{"formula": "ordered Ge1.5Sn1.5N4", "sg": "#174", "xc": "PET-OMat-S (machine-learned potential)", "cell volume per atom [A^3/atom]": 14.7}
{"formula": "hcp iron", "lab value": "Fe (Im-3m): volume = 11.78 Å³/atom (298 K, diffraction)", "xc": "MACE-MPA-0 (machine-learned potential)", "cell volume per atom [A^3/atom]": 10.1}